Simulation summary

Calculations on bcc tantalum with DFT-PBEsol yield a density of states N(E) averaged over approximately E_F ± 0.2 eV of 1.303 states/eV per atom, an average Fermi velocity of 6.131 10⁵ m/s, a direction-averaged Drude plasma frequency of 9.094 eV and a ρ_0λ averaged over transport directions of 4.126 10⁻¹⁶ Ω m². Experimentally, it has a plasma energy of 7.2 eV (295 K, Drude fit).
With AM05, we obtain for RuCo2 [P-3m1] (at the lattice parameters of RuIr2) a density of states N(E) averaged over approximately E_F ± 0.2 eV of 1.742 states/eV per atom, an average Fermi velocity of 2.621 10⁵ m/s, a spin polarization near the Fermi level of -35.32 % and a max. atomic spin moment m_s of 1.861 Bohr magnetons.
Calculations on TaWO4 [Cmmm] (-1% biaxial strain in the (001) plane) with WC yield a density of states N(E) averaged over approximately E_F ± 0.2 eV of 0.459 states/eV per atom.
With DFT (LDA), we obtain for TiO [P-62m] (remark: doubtful) a density of states N(E) averaged over approximately E_F ± 0.2 eV of 0.142 states/eV per atom.
Calculations on Cr4GaSiC2 [P-6m2] with DFT-PBEsol yield a density of states N(E) averaged over approximately E_F ± 0.2 eV of 0.871 states/eV per atom.
Calculations on CoAg [Cmmm] with DFT-PBE yield a density of states N(E) averaged over approximately E_F ± 0.2 eV of 1.056 states/eV per atom, an average Fermi velocity of 3.353 10⁵ m/s, a spin polarization near the Fermi level of -73.30 % and a max. atomic spin moment m_s of 1.832 Bohr magnetons.
Calculations on FeCo2 [P-3m1] with DFT-r2SCAN yield a density of states N(E) averaged over approximately E_F ± 0.2 eV of 0.669 states/eV per atom, an average Fermi velocity of 4.297 10⁵ m/s, a spin polarization near the Fermi level of -61.72 % and a max. atomic spin moment m_s of 2.712 Bohr magnetons.
Calculations on Hf2TiC2O [I4/mmm] with DFT-r2SCAN yield a density of states N(E) averaged over approximately E_F ± 0.2 eV of 0.313 states/eV per atom.
With RPBE, we obtain for Ti2VCu3 [P3m1] (at 15 GPa) a density of states N(E) averaged over approximately E_F ± 0.2 eV of 0.827 states/eV per atom.
Calculations on AgAl3 [Cmmm] (ε_[010] = +1.6%, uniaxial) with DFT-PBE yield a density of states N(E) averaged over approximately E_F ± 0.2 eV of 0.351 states/eV per atom.
With DFT-PBE, we obtain for CoPt [Pm-3m] (at the lattice parameters of CoFe) a density of states N(E) averaged over approximately E_F ± 0.2 eV of 1.760 states/eV per atom, a spin polarization near the Fermi level of -46.13 % and a max. atomic spin moment m_s of 1.224 Bohr magnetons. Experimentally, unstrained CoPt (P4/mmm) has an ordered moment of 1.7 μB (powder, for Co, neutron diffraction).
With DFT-PBE, we obtain for YNi2B2C [I4/mmm] (+3% biaxial strain in the (110) plane, other dimensions held) a density of states N(E) averaged over approximately E_F ± 0.2 eV of 0.531 states/eV per atom, an E(ε) − E(0) of 23.85 meV/atom and a ⟨σ_∥⟩ (tension positive) of 11.42 GPa.
Calculations on CaRuO2Se [P4/mmm] (at 15 GPa) with DFT (LDA) yield a density of states N(E) averaged over approximately E_F ± 0.2 eV of 0.465 states/eV per atom.
With DFT-r2SCAN, we obtain for PbGe4 [I-4m2] (+1.2% biaxial strain in the (001) plane) (remark: doubtful) a density of states N(E) averaged over approximately E_F ± 0.2 eV of 0.076 states/eV per atom.
Calculations on HgIn [R-3m] (-0.75% (0001) biaxial strain) with rSCAN yield a density of states N(E) averaged over approximately E_F ± 0.2 eV of 0.426 states/eV per atom and an average Fermi velocity of 12.42 10⁵ m/s.
With DFT-r2SCAN, we obtain for CuInO2 (copper indium oxide) [P4mm] a density of states N(E) averaged over approximately E_F ± 0.2 eV of 0.357 states/eV per atom and an average Fermi velocity of 5.019 10⁵ m/s.
Calculations on HfTe2 (hafnium ditelluride) [P-3m1] with PBE+D3(BJ) yield a density of states N(E) averaged over approximately E_F ± 0.2 eV of 0.297 states/eV per atom, an average Fermi velocity of 5.122 10⁵ m/s, a VRH shear modulus G of 25.67 GPa, a modulus of elasticity (Hill average) of 60.98 GPa, a stiffness matrix element C11 of 78.76 GPa and a stiffness matrix element C12 of 13.99 GPa.
With DFT-r2SCAN, we obtain for IrAgCu2 [P2/m] (at the lattice parameters of NiAgCu2) a density of states N(E) averaged over approximately E_F ± 0.2 eV of 0.614 states/eV per atom and an average Fermi velocity of 4.758 10⁵ m/s.
Calculations on TaGaP [P-62m] ([0001] axis strained by +1.5%, remaining dimensions unchanged) with DFT-PBE yield a density of states N(E) averaged over approximately E_F ± 0.2 eV of 0.486 states/eV per atom, an E(ε) − E(0) of 2.013 meV/atom and a uniaxial stress (tension positive) of 2.560 GPa.
With DFT-PBE, we obtain for LuNiC2 [Amm2] a density of states N(E) averaged over approximately E_F ± 0.2 eV of 0.276 states/eV per atom and an average Fermi velocity of 3.922 10⁵ m/s.
With DFT (LDA), we obtain for NiCu [P-6m2] (remark: doubtful) a density of states N(E) averaged over approximately E_F ± 0.2 eV of 0.776 states/eV per atom.
Calculations on Mn3Ni3Sn2 [Pm] ([100] axis strained by +2.4%, remaining dimensions unchanged) with DFT-r2SCAN yield a density of states N(E) averaged over approximately E_F ± 0.2 eV of 0.507 states/eV per atom, a spin polarization near the Fermi level of -10.10 % and a max. atomic spin moment m_s of 3.811 Bohr magnetons.
Calculations on rock-salt YSe [Fm-3m] (at 4 GPa) with LDA (VWN) yield a density of states N(E) averaged over approximately E_F ± 0.2 eV of 0.469 states/eV per atom and an average Fermi velocity of 8.853 10⁵ m/s.
With DFT-PBEsol, we obtain for MnCoP [P-62m] (+2.4% (0001) biaxial strain) a density of states N(E) averaged over approximately E_F ± 0.2 eV of 0.544 states/eV per atom, a spin polarization near the Fermi level of -54.75 % and a max. atomic spin moment m_s of 2.819 Bohr magnetons.
Calculations on BaTaO3 [Pm-3m] (-2% (111) biaxial strain) with DFT-r2SCAN yield a density of states N(E) averaged over approximately E_F ± 0.2 eV of 0.226 states/eV per atom, an E(ε) − E(0) of 11.44 meV/atom and a ⟨σ_∥⟩ (tension positive) of -6.529 GPa.
Calculations on SrVSn2Si2 [Amm2] with DFT-PBEsol yield a density of states N(E) averaged over approximately E_F ± 0.2 eV of 0.644 states/eV per atom, a spin polarization near the Fermi level of 41.83 % and a max. atomic spin moment m_s of 2.218 Bohr magnetons.
With DFT-PBE, we obtain for In2SbAlAs4 [P3m1] (remark: doubtful) a density of states N(E) averaged over approximately E_F ± 0.2 eV of 0.107 states/eV per atom.
With DFT-PBE, we obtain for NbWS4 [P-6m2] (+1.5% biaxial strain in the (0001) plane) a density of states N(E) averaged over approximately E_F ± 0.2 eV of 0.440 states/eV per atom.
Calculations on LaSb2 [Cmcm] (-0.5% biaxial strain in the (001) plane) with DFT-PBEsol yield a density of states N(E) averaged over approximately E_F ± 0.2 eV of 0.530 states/eV per atom, an E(ε) − E(0) of 0.512 meV/atom and a ⟨σ_∥⟩ (tension positive) of -0.430 GPa.
With DFT-r2SCAN, we obtain for RuRh [C2] (under an applied pressure of 8 GPa) a density of states N(E) averaged over approximately E_F ± 0.2 eV of 0.887 states/eV per atom.
With DFT-PBEsol, we obtain for Pt3PdSi4 [Pm] (-1.2% (100) biaxial strain) a density of states N(E) averaged over approximately E_F ± 0.2 eV of 0.239 states/eV per atom, an E(ε) − E(0) of 4.346 meV/atom and a ⟨σ_∥⟩ (tension positive) of -3.917 GPa.
With DFT (LDA), we obtain for Pb2HgSe3 [Immm] (remark: doubtful) a density of states N(E) averaged over approximately E_F ± 0.2 eV of 0.131 states/eV per atom.